{"formula": "C8TaTi7", "sg": "Fm-3m, No. 225", "case": "(100) slab", "xc": "BEEF-vdW, on RPBE's structures", "ΔE_ads of H* (DFT, BEEF-vdW) [eV]": -0.32, "OH adsorption energy (BEEF-vdW) [eV]": -0.16, "difference in adsorption energies (H minus OH) at the BEEF-vdW level [eV]": -0.16}
{"formula": "LiP3", "sg": "P21/m, No. 11", "xc": "r2SCAN+rVV10", "crystal density [g/cm^3]": 2.06, "formation energy with respect to competing phases [meV per atom]": 93, "atomisation energy per atom [eV atom⁻¹]": 3.33}
{"formula": "As2O9Zn4", "sg": "P21/c, No. 14", "xc": "HSE06", "theoretical energy band gap [eV]": 3.80}
{"formula": "NaSb2Sn2", "sg": "C2/m, No. 12", "xc": "r²SCAN", "shear modulus [GPa]": 15, "Young's modulus E [GPa]": 39}
{"formula": "GeO5Y2", "sg": "C2/c, No. 15", "xc": "HSE06", "formation energy [eV atom⁻¹]": -3.04}
{"formula": "Gd2O24Sr21", "sg": "P2/m, No. 10", "xc": "r²SCAN", "average volume per atom [Å³/atom]": 17.3}
{"formula": "Cl16Li31MnO8", "sg": "P4mm, No. 99", "xc": "r²SCAN", "formation energy [eV atom⁻¹]": -1.95}
{"formula": "Ag12Mo4O17", "sg": "P2/m", "xc": "r2SCAN+U", "average volume per atom [Å³/atom]": 14.9}
{"formula": "CsTh2I5", "sg": "P-1", "xc": "r2SCANh", "theoretical energy band gap [eV]": 0.78}
{"formula": "Ba2O6Xe", "sg": "P-3m1, No. 164", "xc": "r2SCAN+rVV10", "net magnetization [μB/atom]": 0.00}
{"formula": "MoO28PaTa3Y11", "sg": "P2, No. 3", "xc": "r²SCAN", "theoretical energy band gap [eV]": 1.03}
{"formula": "WFePt2", "sg": "P4/mmm", "xc": "r²SCAN", "average volume per atom [Å³/atom]": 14.5}
{"formula": "HfO6SrTe", "sg": "P312, No. 149", "xc": "r²SCAN", "formation energy [eV atom⁻¹]": -2.59}
{"formula": "NaS8Ti4", "sg": "F-43m, No. 216", "xc": "r²SCAN", "crystal density [g/cm^3]": 2.92, "atomisation energy per atom [eV atom⁻¹]": 4.81, "Fermi-level density of states [per eV per atom]": 0.439}
{"formula": "Mg5O9Zn4", "sg": "P-3m1, No. 164", "xc": "r²SCAN", "crystal density [g/cm^3]": 5.13, "formation energy with respect to competing phases [meV per atom]": 45, "atomisation energy per atom [eV atom⁻¹]": 4.56}
{"formula": "Te24O49", "sg": "P1", "xc": "r2SCAN+rVV10", "formation energy [eV atom⁻¹]": -1.10}
{"formula": "PtSc", "sg": "P63/mmc, No. 194", "experimental value": "PtSc (Pm-3m): volume = 17.48 Å³/atom (diffraction)", "xc": "r²SCAN", "average volume per atom [Å³/atom]": 20.0}
{"formula": "Co2Sb2ScTa", "sg": "I-42d, No. 122", "xc": "r²SCAN", "net magnetization [μB/atom]": 0.00}
{"formula": "AlGe6Pt8Sn", "sg": "Pm, No. 6", "xc": "r²SCAN", "average volume per atom [Å³/atom]": 16.7}
{"formula": "AlCrO5Sr2", "sg": "Ima2, No. 46", "case": "(110) slab", "xc": "r²SCAN", "surface energy σ [J m-2]": 1.33}
{"formula": "ThTe", "sg": "I41md", "case": "(103) surface", "xc": "r2SCAN+rVV10", "surface energy σ [J m-2]": 1.09}
{"formula": "Cu2LiPS4", "sg": "Pmn21, No. 31", "xc": "DD-RSH-CAM with spin-orbit coupling", "theoretical energy band gap [eV]": 3.32}
{"formula": "Bi2RaTe4", "sg": "Pnma, No. 62", "xc": "HSE06", "theoretical energy band gap [eV]": 1.30}
{"formula": "FeTe", "sg": "Cmme, No. 67", "xc": "r²SCAN", "net magnetization [μB/atom]": 0.00}
{"formula": "Ni4GeSi", "sg": "P21/m", "case": "(210) surface, no spin", "xc": "r²SCAN", "work function [eV]": 4.95}
{"formula": "Ir8KO48Sr15Ta8", "sg": "P1, No. 1", "xc": "r²SCAN", "formation energy [eV atom⁻¹]": -2.64}
{"formula": "Hf7N", "sg": "P63/mmc", "case": "(11-21) surface", "xc": "r²SCAN", "surface energy σ [J m-2]": 2.11}
{"formula": "Ca3O24Rb2Si4Te4", "sg": "R-3, No. 148", "xc": "r2SCAN+rVV10", "shear modulus [GPa]": 36, "Young's modulus E [GPa]": 94}
{"formula": "AlIn4N5", "sg": "Cm, No. 8", "xc": "r²SCAN", "bulk modulus B [GPa]": 152}
{"formula": "O6Si2Sn", "sg": "C2, No. 5", "xc": "r²SCAN", "shear modulus [GPa]": 24, "Young's modulus E [GPa]": 59}
{"formula": "Cu2ZnGeTeS3", "sg": "Cm", "xc": "HSE06", "net magnetization [μB/atom]": 0.00}
{"formula": "As4C16Hf15Ti4", "sg": "R-3m, No. 166", "xc": "r2SCAN+rVV10", "average volume per atom [Å³/atom]": 13.4}